formula & symmetry & system & theory & remark & computed E$_{gap}$ [eV] & experiment \\
\hline
MoPd$_{7}$ & I4/mmm & -2.25% equibiaxial strain in (100) & DFT-PBEsol & - & 0.00 & - \\
In$_{5}$AlSb$_{3}$As$_{3}$ & P3m1 & fixed Ga$_{5}$AlSb$_{3}$As$_{3}$ cell & DFT-PBEsol & - & 0.00 & - \\
TaMo$_{2}$W$_{3}$Al$_{2}$ & C2 & under biaxial strain of -1.5% in the (001) plane, other dimensions fixed & r²SCAN+rVV10 & - & 0.00 & - \\
BaLaPd$_{2}$As$_{2}$ & P$\bar{3}$m1 & - & DFT (r2SCAN) & - & 0.00 & - \\
InGa6As5Bi2 & Imm2 & - & hybrid DFT (HSE06) & - & 0.00 & - \\
ErLa$_{2}$O$_{4}$Cl & P4/mmm & - & hybrid DFT (HSE06) & not the ground state; doubtful: the run may have ended in a false, metastable or unconverged electronic or spin state & 0.00 & - \\
HfRu$_{6}$Sn & P4/mmm & - & DFT (LDA) & - & 0.00 & - \\
C$_{2}$Si$_{3}$ & Imma & at 3 gigapascals & GFN1-xTB (tight binding) & doubtful: it relaxed to a cell whose proportions differ from the given one's by over 8% & 0.00 & - \\
monoclinic AgCNS & - & shear strain of +2.25% between the [100] and [010] directions & hybrid DFT (HSE06) & - & 3.53 & AgCNS (C2/c): band gap 3.4 eV (powder, nanostructure, diffuse reflectance) \\
SnGeTe3 & P-31m & -3% biaxial strain in the (0001) plane, other dimensions held & MGGAC & - & 0.00 & - \\
rock-salt yttrium monosulfide & Fm$\bar{3}$m & - & r²SCAN+SOC & - & 0.00 & band gap 0 eV (a metal, no gap) \\
PoCl$_{2}$ & Fm$\bar{3}$m & - & hybrid DFT (HSE06) & - & 0.00 & - \\
Zn$_{3}$STe$_{2}$ & P3m1 & +1% uniaxial strain parallel to [1$\bar{1}$00] & HSEsol & - & 1.06 & - \\
MgPd$_{4}$Zn$_{2}$Ga & Cmmm & at 8 gigapascals & BEEF-vdW & - & 0.00 & - \\
PAt$_{3}$ & R$\bar{3}$ & fixed AsAt$_{3}$ cell & vdW-DF2 & - & 1.29 & - \\
C$_{4}$H$_{12}$Sn & Pnma & - & r²SCAN+D3(BJ) & - & 5.33 & - \\